DFT results

CoC4N2H4Br2 [Cmmm, #65]; SCAN+rVV10; net magnetic moment μ 0.23 μB per atom
TiFeCoSi [F-43m]; r²SCAN; net magnetic moment μ 0.25 μB per atom; vs expt.: saturation moment per atom = 0.3108 μB (magnetometry)
Cr2NbO8Ti [C222, #21], on the lattice of TiV2NbO8; GGA-PBEsol; net magnetic moment μ 0.42 μB per atom
BaGe2Mn2 [I4/mmm, #139], +2% biaxial strain in the (001) plane, other dimensions held; r²SCAN; net magnetic moment μ 1.26 μB per atom
AuFe2Y3 [P4/mmm, #123]; PBEsol+SOC (remark: doubtful: the cell's symmetry or starting geometry may have kept it from a lower structure); net magnetic moment μ 0.59 μB per atom
CoTa4W5 [P4/mmm, #123]; r²SCAN; net magnetic moment μ 0.20 μB per atom
CaLaMn4Ge4 [P4/mmm]; rev-vdW-DF2; net magnetic moment μ 0.76 μB per atom
MnNi12Pd3 [P4/mmm, #123]; GGA-PBEsol; net magnetic moment μ 0.74 μB per atom
Au4CoSn2S7 [C2]; GGA-PBEsol (remark: not the ground state); net magnetic moment μ 0.21 μB per atom
CoRu2Ni2 [I4mm]; r²SCAN (remark: doubtful); net magnetic moment μ 0.64 μB per atom
TiMnTe4 [P-3m1], +3% biaxial strain in the (0001) plane; rev-vdW-DF2; net magnetic moment μ 0.46 μB per atom
AuO2Sm [R-3m, #166]; GGA-PBEsol; net magnetic moment μ 1.25 μB per atom
FFeO [P41212, #92]; OFR2 (remark: not the ground state); net magnetic moment μ 1.59 μB per atom
CoNi4Ag3 [P4mm]; MVS; net magnetic moment μ 0.57 μB per atom
BaMn2PSb [I4mm, #107], spins alternating (110) planes; r²SCAN; net magnetic moment μ 0.03 μB per atom
Br2Fe [C2/m, #12], on the lattice of MnBr2; rVV10; net magnetic moment μ 0.00 μB per atom; vs expt.: unstrained Br2Fe (P-3m1): saturation moment per atom = 1.416 μB (in a saturating field, 4.2 K, magnetization above the metamagnetic transition at 3.15 T)
Fe3GeO4 [I-42m, #121], at 6 GPa; r²SCAN (remark: not the ground state); net magnetic moment μ 1.50 μB per atom
CdMn3Se2Te2 [R3m, #160]; DFT-LDA (remark: not the ground state); net magnetic moment μ 1.85 μB per atom
Fe6Ge6U [P6/mmm, #191]; PBEsol+SOC; net magnetic moment μ 0.64 μB per atom
BaI4V [P2/m, #10], spins parallel; TPSSh; net magnetic moment μ 0.50 μB per atom
GeLaMn [P4/nmm, #129], -1% uniaxial strain along [001]; DFT-LDA; net magnetic moment μ 0.49 μB per atom
CuGd2O4 [I4/mmm, #139], at 2 GPa; GGA-PBEsol; net magnetic moment μ 2.00 μB per atom
CoPd5Pt2 [I4/mmm, #139]; GGA-PBEsol (remark: doubtful); net magnetic moment μ 0.50 μB per atom
Hf2S5SeV [Cm, #8], at 3 GPa; DFT-LDA; net magnetic moment μ 0.12 μB per atom